DFT results

- Al$_2$B$_4$N$_3$P$_3$ in Cm, -3% biaxial strain in (001), no Poisson relaxation: LDA calculated bandgap 0.00 eV
- Bi$_2$Mn$_2$O$_3$Se$_2$ in I4/mmm, uniaxially strained by +1% along [100]: LDA (remark: not the ground state) net spin moment 0.92 μB per atom
- Na2La2Zr3O10 in I4/mmm: r2SCAN calculated minimum direct band gap 3.889 eV
- AgInClBr in Amm2, uniaxially strained by -1.5% along [100]: rev-vdW-DF2 a-axis lattice constant 3.886 Å, b lattice parameter 4.104 Å, unit-cell parameter c 13.93 Å, ρ$_{calc}$ 5.053 g/cc, nearest-neighbor distance averaged over all atoms 2.783 Å, minimum first-shell coordination distance d$_{min}$ of Ag 2.613 Å
- MgCu2-type BaPd$_2$, in the BaRh$_2$ lattice: PBEsol compression modulus 117 GPa
- Ga$_3$AlO$_6$ in R3, uniaxially strained by +2.4% along [11$\bar{2}$0]: PBEsol a-axis lattice constant 4.947 Å, unit-cell parameter c 13.28 Å, ρ$_{calc}$ 5.789 g/cc, nearest-neighbor distance averaged over all atoms 1.909 Å, minimum first-shell coordination distance d$_{min}$ of O 1.878 Å, longest center-to-vertex distance in the O coordination polyhedron 2.133 Å
- ZrTiN$_2$ in P4/mmm: r2SCAN average DOS within approximately ±0.2 eV of the Fermi level 0.420 states/eV per atom, mean magnitude of the group velocity on the Fermi surface 7.234 10⁵ m/s
- KNi$_2$Se$_2$ in I4/mmm, under biaxial strain of +1.6% in the (001) plane: PBEsol cell volume per atom 19.4 A^3/atom; vs experimental value: unstrained KNi2Se2 (I4/mmm): volume = 20.49 Å³/atom (diffraction)
- NbMoCN in Pmm2: SevenNet-l3i5 (machine-learned potential) cell volume per atom 10.8 A^3/atom
- zincblende silicon carbide, under biaxial strain of -0.5% in the (001) plane: PBE total (electronic + ionic) dielectric constant 10.3; vs experimental value: unstrained SiC (3C, F-43m): static permittivity = 10
- NiAs-type nickel bismuthide in P6$_3$/mmc, under biaxial strain of +1.6% in the (11$\bar{2}$0) plane: PBEsol average DOS within approximately ±0.2 eV of the Fermi level 0.637 states/eV per atom, E$_{strained}$ − E$_{unstrained}$ 4.024 meV per atom, mean in-plane normal stress in the tension-positive convention 2.171 GPa
- gallium antimonide: r2SCAN compression modulus 53 GPa; vs experimental value: bulk modulus = 57.8 GPa (zincblende)